Calculated properties

Crystal & Space group & System & Method & Result & experimental value \\
\hline
GaP3N6 & P21/c & - & r²SCAN+rVV10 & theoretical energy gap 4.63 eV & - \\
Pd14Au8Hg20Cd19S14 & P-4m2 & - & r²SCAN+rVV10 & theoretical density 10.25 g/cm^3; energy relative to the most stable decomposition products 61 meV atom⁻¹; atomisation energy per atom 2.72 eV per atom; DOS at E_F 0.21 per eV per atom & - \\
Ti5Mn3C & P4/mmm & - & DFT-PBEsol & theoretical density 6.05 g/cm^3; energy relative to the most stable decomposition products 27 meV atom⁻¹; DOS at E_F 0.75 per eV per atom & - \\
Fe2HfO5 & Cmcm & - & DFT-HSE06 & theoretical direct band gap 3.80 eV & - \\
Zn2Ti3O8 & P63mc & - & a fit to the RPA's screening (on r²SCAN's bands) & range-separation parameter μ 1.42 Å⁻¹ & - \\
BaNiN & P42/mmc & double counting: following, bands: pbesol, kelvin: 600 & PBEsol+DMFT at 600 K, paramagnetic & DMFT bandgap E_g in the PM phase 0.0 eV; DMFT quasiparticle mass enhancement m*/m_b 1.44; DMFT electronic specific heat coefficient per formula unit 4.6 mJ/(mol K²); maximum single-axis long-lived local moment of the paramagnetic phase from DMFT 0.15 μB; maximum DMFT instantaneous local moment √⟨m_z²⟩ 1.01 μB & - \\
Pd5Hg8Te2 & P-4m2 & - & DFT-HSE06 & theoretical energy gap 0.00 eV & - \\
LaMg3N3 & R-3m & - & DFT-r2SCAN & V/N 14.3 Å^3/atom & - \\
α-magnesium silver antimonide & - & - & r²SCAN+rVV10 & V/N 22.1 Å^3/atom & volume = 22.27 Å³/atom (diffraction) \\
CuPtSe2 & Pmmm & - & r²SCAN+rVV10 & V/N 21.1 Å^3/atom & - \\
Cu3O4 & I41/amd & - & r²SCAN+U & V/N 9.8 Å^3/atom & - \\
Na3MgTaO5 & P-1 & - & r²SCAN+rVV10 & theoretical energy gap 4.86 eV & - \\